[DFT (PBEsol)] InGa5BN7 (R3m): volume = 11.1 Å^3/atom
[DFT (PBEsol)] CoMnF6 (R-3): volume = 11.4 Å^3/atom
[DFT (PBEsol)] Pb5MgSe6 (C2/m): volume = 27.1 Å^3/atom
[DFT (r2SCAN)] LiGa2PSe2 (I-4m2): volume = 22.1 Å^3/atom
[DFT (r2SCAN)] LiHg2InSe2S2 (P-4), +2% equibiaxial strain in (001): volume = 26.3 Å^3/atom
[DFT (r2SCAN)] titanium monosulphide (P-6m2), +0.8% equibiaxial strain in (11-20): volume = 15.0 Å^3/atom; vs measured: unstrained TiS (R-3m): volume = 14.86 Å³/atom (diffraction)
[DFT (PBEsol)] Co2Pt3Ni2 (I4mm), -1.2% uniaxial strain along [110]: volume = 12.5 Å^3/atom
[B1WC] ZnSc2GeN4 (I-42m): volume = 12.7 Å^3/atom